[r²SCAN] sodium niobium oxide (NaNbO₃) (Pna2₁): calculated band gap = 2.92 eV [experimental value: NaNbO3 (Pbcm): band gap 3.78 eV (295 K, spectroscopic ellipsometry)]